Simulation summary

compound; symmetry; system; theory; remark; highest Γ-point phonon frequency [1/cm]; experimental value
δ-titanium(III) nitride; -; at 6 GPa; PET-OMat-S (machine-learned potential); without LO-TO splitting; 510; -
ScI3O9; P63; -; SevenNet-0 (machine-learned potential); without LO-TO splitting; 792; -
O3-sodium cobalt oxide; -; -; PBEsol; without LO-TO splitting; 577; highest zone-centre phonon = 586 cm⁻¹ (powder, Raman scattering)
tantalum disulphide; -; 2D sheet; r2SCAN; without LO-TO splitting; 398; -
InGaSSe; -; sheet; CHGNet 0.3.0 (machine-learned potential); without LO-TO splitting; 243; -
InB3As4; P-43m; -; LDA; without LO-TO splitting; 609; -
NbRu2Al; P4/mmm; -; LDA; without LO-TO splitting; 377; -
Fe2Co2Pd3Ni; P2/m; -; PET-OMat-S (machine-learned potential); without LO-TO splitting; 267; -
t-elemental selenium; -; -; PBE+D3(BJ); without LO-TO splitting; 203; highest zone-centre phonon = 238 cm⁻¹ (trigonal, A1 mode, Raman)
TaP; P63/mmc; at 7.5 GPa; MACE-MPA-0 (machine-learned potential); without LO-TO splitting; 412; TaP (non-centrosymmetric body-centred tetragonal (NbAs type), I41md) at ambient pressure: highest zone-centre phonon = 410.9 cm⁻¹ (single crystal, 300 K, polarized micro-Raman)
Ge2SSe; P4/nmm; -; PET-MAD-S 1.6 (machine-learned potential); without LO-TO splitting; 281; -
Th2Pd; I4/mcm; -; MACE-MPA-0 (machine-learned potential); without LO-TO splitting; 124; -
SnSiO4; Cmmm; under +4.5% shear between [001] and [010]; PBEsol; without LO-TO splitting; 827; -
B1 lanthanum monotelluride; -; -; PBEsol; without LO-TO splitting; 157; -
SnGe; F-43m; -; PET-OMAD-S (machine-learned potential); without LO-TO splitting; 227; -
Co2Cl3Br3; -; 2D sheet; r2SCAN; without LO-TO splitting; 352; -
InGa4Sb5; I-4m2; -; PET-OMAD-S+D3(BJ) (machine-learned potential); without LO-TO splitting; 224; -
PbZnS2; P-6m2; -; LDA; without LO-TO splitting; 356; -
HfMoN2; P-6m2; -; PBE; without LO-TO splitting; 587; -
Ti2InC; P63/mmc; -; PBEsol; without LO-TO splitting; 650; -
wurtzite zinc monoxide; P63mc; uniaxial ε_[11-20] = +2%, ε⊥ = 0; Tersoff (force field); without LO-TO splitting; 668; ZnO (P63mc): highest zone-centre phonon = 552 cm⁻¹ (the silent B1 mode, at 10 K, by inelastic neutron scattering, on a single crystal)
HfNiSi; F-43m; [001] axis strained uniaxially by +1.5%; optB86b-vdW; without LO-TO splitting; 307; -
MgZnO2; P-4m2; (001) plane strained biaxially by +1%; LDA; without LO-TO splitting; 561; -
Cd4Hg2STe5; P3m1; -; LDA; without LO-TO splitting; 268; -
AlGaSb2; P4/mmm; -; SevenNet-l3i5 (machine-learned potential); without LO-TO splitting; 172; -
B2 caesium bromide; -; -; r2SCAN; without LO-TO splitting; 71; highest zone-centre phonon = 76.39 cm⁻¹ (measured phonon dispersion)
Ga2AlN3; I-4m2; under +4.5% shear between [100] and [001]; PBEsol; without LO-TO splitting; 735; -
AlGa3N4; P3m1; -; GFN1-xTB (tight binding); without LO-TO splitting; 522; -
LuTlSe2; R-3m; -; PET-OMat-S (machine-learned potential); without LO-TO splitting; 159; -
MgAg2; Fd-3m; fixed MgCu2 cell; PBEsol; without LO-TO splitting; 470; -
PbSnS2; R-3m; -; PET-OMat-S (machine-learned potential); without LO-TO splitting; 220; -
Sn2STe; P4/mmm; at 1 GPa; MACE-MPA-0 (machine-learned potential); without LO-TO splitting; 118; -